Simulation summary

| compound | symmetry | system | method | remark | result | experiment |
|---|---|---|---|---|---|---|
| monoclinic La3AlO6 | Cm, #8 | - | DFT (PBEsol) | - | E_f -3.33 eV per atom | - |
| B1 MgTe | - | +1.5% biaxial strain in the (001) plane | PET-OMAD-S+D3(BJ) (machine-learned potential) | - | cell volume per atom 25.1 Å³/atom | unstrained MgTe (P63mc): volume = 33.00 Å³/atom (diffraction) |
| Ca2PdHgO4 | P4/mmm | - | SevenNet-0 (machine-learned potential) | - | E_f -1.44 eV per atom | - |
| rhombohedral ordered Si0.5Ge0.5 | R-3m, #166 | +0.5% uniaxial strain along [0001] | DFT-LDA | - | mean transverse strain ε_trans -0.086 % | - |
| tetragonal BaPbHf2O6 | P4/mmm, #123 | -1.6% biaxial strain in the (001) plane | DFT (PBEsol) | doubtful | mh* (harmonic average over directions) 1.473 m_0 | - |
| trigonal CaZrO3 | P3m1, #156 | +2% biaxial strain in the (0001) plane | HSE06@PBE | - | calculated minimum direct energy gap 5.628 eV | - |
| orthorhombic TiMo | Cmmm, #65 | - | DFT (PBEsol) | - | theoretical density 7.755 g cm⁻³; average nearest-neighbor distance 2.640 Å; unit-cell parameter a 3.132 Å; b 4.627 Å; lattice parameter c 4.249 Å; mean bond length between the Ti site and its 8 nearest neighbours 2.717 Å | - |
| monoclinic ordered WS1.75Se0.25 | Pm, #6 | - | PBE+D3(BJ) | - | calculated minimum direct energy gap 1.363 eV | - |